Computed values

Task: estimate the PBEsol result for F substituting for O in tetragonal BaO2 (I4/mmm) (10% F).
Answer: cell parameter a 3.767 angstrom, mean dopant–nearest-neighbour distance 2.179 angstrom and relative variation of the volume per atom 2.207 %

Task: estimate the PBEsol result for Ge3Si8Sn (P3m1, trigonal).
Answer: cell parameter a 3.928 angstrom and unit-cell parameter c 19.54 angstrom

When CuI2O2Sr2 (I4/mmm) is measured, a = 4.03 Å (K2NiF4 type).
Task: estimate the PBE+D3(BJ) result for CuI2O2Sr2 (I4/mmm, tetragonal).
Answer: cell parameter a 4.029 angstrom, unit-cell parameter c 19.48 angstrom, theoretical density 5.509 g/cm^3, mean nearest-neighbour distance 2.559 angstrom and mean spacing of neighbouring layers 9.740 angstrom

Q: What does PBEsol give for Al2GeLu2Si (Imm2, orthorhombic)?
A: The cell parameter a is 3.957 angstrom, the unit cell dimension b is 3.983 angstrom, the unit-cell parameter c is 14.65 angstrom, the theoretical density is 7.255 g/cm^3, the mean nearest-neighbour distance is 2.583 angstrom and the shortest nearest-neighbor distance is 2.353 angstrom.

In experiments on NaSrAs (P-62m), a = 7.829, c = 4.585 Å (diffraction).
Task: estimate the PBEsol result for NaSrAs (P-62m).
Answer: cell parameter a 7.774 angstrom and unit-cell parameter c 4.556 angstrom

Measurements on NiH (Fm-3m) find a = 3.74 Å (powder, 120 K, neutron diffraction).
Q: What does PBEsol give for rock-salt nickel monohydride?
A: The cell parameter a is 3.670 angstrom, the theoretical density is 8.021 g/cm^3, the mean nearest-neighbour distance is 1.835 angstrom and the shortest nearest-neighbor distance is 1.835 angstrom.

Task: estimate the PBE result for a W-on-Ti substitution in hafnium titanium silicide HfTiSi4 (F222, orthorhombic) (site fraction 1/6).
Answer: cell parameter a 4.925 angstrom, unit cell dimension b 8.449 angstrom, unit-cell parameter c 8.742 angstrom, mean dopant-site bond length (CN = 10) 2.746 angstrom and relative variation of the volume per atom -0.617 %

In the lab, Ni (Fm-3m) shows a = 3.52 Å and a density of 8.9 g/cm³ (fibre).
Q: What does PBEsol give for nickel?
A: The cell parameter a is 3.463 angstrom, the theoretical density is 9.389 g/cm^3, the mean nearest-neighbour distance is 2.449 angstrom and the mean Ni–neighbor distance (12 nearest neighbors) is 2.449 angstrom.

Task: estimate the PBEsol result for AsGaInP (Pmn21, orthorhombic).
Answer: cell parameter a 4.045 angstrom, unit cell dimension b 7.104 angstrom, unit-cell parameter c 6.640 angstrom, theoretical density 5.055 g/cm^3, mean nearest-neighbour distance 2.447 angstrom and mean Ga–neighbor distance (4 nearest neighbors) 2.420 angstrom

Q: What does PBE give for GaAlNAs (P3m1)?
A: The cell parameter a is 3.617 angstrom and the unit-cell parameter c is 6.025 angstrom.

Task: estimate the PBE+D3(BJ) result for a Nb-on-Hf substitution (next to 4 S and 2 Se) in HfSSe (P2/m, monoclinic) (biaxial strain: -3%, strain plane: (100) ({0001} in the hexagonal basis), doping level: 1 in 8).
Answer: cell parameter a 5.995 angstrom, unit cell dimension b 3.548 angstrom, unit-cell parameter c 6.130 angstrom, mean dopant-site bond length (CN = 6) 2.516 angstrom and relative variation of the volume per atom -0.411 %

Experimentally, MnSe (Fm-3m) has a = 5.45 Å (α, cF8) and a density of 5.45 g/cm³.
Q: What does PBEsol give for manganese monoselenide (Fm-3m, cubic) (remark: not the ground state)?
A: The cell parameter a is 5.237 angstrom, the theoretical density is 6.192 g/cm^3, the mean nearest-neighbour distance is 2.619 angstrom and the shortest nearest-neighbor distance is 2.619 angstrom.

Task: estimate the PBE result for a Mn-on-Fe substitution in FeSeTe (Pmn21, orthorhombic) (25% Mn doping).
Answer: cell parameter a 3.745 angstrom, unit cell dimension b 5.075 angstrom, unit-cell parameter c 6.067 angstrom, mean dopant-site bond length (CN = 6) 2.502 angstrom and relative variation of the volume per atom 1.331 %

Q: What does rev-vdW-DF2 give for Pb substituting for Sb (site 2 of 2) in Sb4Se3Te3 (P-1) (1 in 12)?
A: The cell parameter a is 4.189 angstrom, the unit cell dimension b is 7.242 angstrom, the unit-cell parameter c is 10.20 angstrom, the mean dopant-site bond length (CN = 6) is 3.135 angstrom and the relative variation of the volume per atom is 0.247 %.

In experiments on AlN (P63mc), a = 3.112, c = 4.982 Å (wurtzite).
Q: What does LDA give for aluminium nitride?
A: The cell parameter a is 3.095 angstrom and the unit-cell parameter c is 4.953 angstrom.

Task: estimate the PBE+D3(BJ) result for a Cr-on-Bi substitution (site 1 of 2) in dibismuth triselenide (Pnma, orthorhombic) (12.5% Cr doping).
Answer: cell parameter a 11.62 angstrom, unit cell dimension b 4.013 angstrom, unit-cell parameter c 11.48 angstrom, mean dopant-site bond length (CN = 7) 2.859 angstrom and relative variation of the volume per atom -2.493 %

Q: What does r2SCAN give for a Sb-on-Si substitution in Ge3O8Si (C2/m, monoclinic) (site fraction 1/4)?
A: The cell parameter a is 8.821 angstrom, the unit cell dimension b is 5.735 angstrom, the unit-cell parameter c is 4.406 angstrom, the mean dopant-site bond length (CN = 6) is 1.994 angstrom and the relative variation of the volume per atom is 4.268 %.

Task: estimate the PBEsol result for the barium zirconium hafnium oxide Ba2ZrHfO6 (P4/mmm, tetragonal).
Answer: cell parameter a 4.173 angstrom and unit-cell parameter c 8.348 angstrom

Q: What does PBEsol give for the cobalt nickel boride CoNiB2 (C2/m, monoclinic)?
A: The cell parameter a is 7.217 angstrom, the unit cell dimension b is 2.867 angstrom and the unit-cell parameter c is 5.960 angstrom.

Q: What does LDA give for a Ru-on-Co substitution (6-fold site) in titanium cobalt germanide Ti4Co7Ge6 (Im-3m, cubic) (7.14% Ru doping)?
A: The cell parameter a is 7.519 angstrom, the mean dopant-site bond length (CN = 6) is 2.411 angstrom and the relative variation of the volume per atom is 1.286 %.

Q: What does PBE give for SSeSn4Te2 (P2/m, monoclinic) (at a (001) biaxial strain of -1.5%, indices referred to the ordered structure's axes)?
A: The cell parameter a is 7.412 angstrom, the unit cell dimension b is 4.297 angstrom and the unit-cell parameter c is 7.682 angstrom.

In experiments on TaAs2 (C2/m), a = 9.35, b = 3.388, c = 7.76 Å (on the paper's own axes) and the density is 10.34 g/cm³ (NbAs2 type, X-ray density, X-ray diffraction).
Task: estimate the PBEsol result for tantalum diarsenide (C2/m, monoclinic).
Answer: cell parameter a 9.347 angstrom, unit cell dimension b 3.374 angstrom, unit-cell parameter c 7.752 angstrom, theoretical density 10.35 g/cm^3, mean nearest-neighbour distance 2.596 angstrom and lattice parameter β (conventional cell) 119.7 °

Task: estimate the r2SCAN result for the hafnium titanium selenide HfTiSe4 (P21/m, monoclinic).
Answer: cell parameter a 6.784 angstrom, unit cell dimension b 3.840 angstrom, unit-cell parameter c 10.65 angstrom, theoretical density 6.814 g/cm^3, mean nearest-neighbour distance 2.618 angstrom and lattice parameter β (conventional cell) 107.7 °

Q: What does PBEsol give for elemental silicon (Cmcm, orthorhombic) ((11-20) biaxial strain, ε∥ = +1%)?
A: The cell parameter a is 3.810 angstrom, the unit cell dimension b is 6.714 angstrom and the unit-cell parameter c is 12.73 angstrom.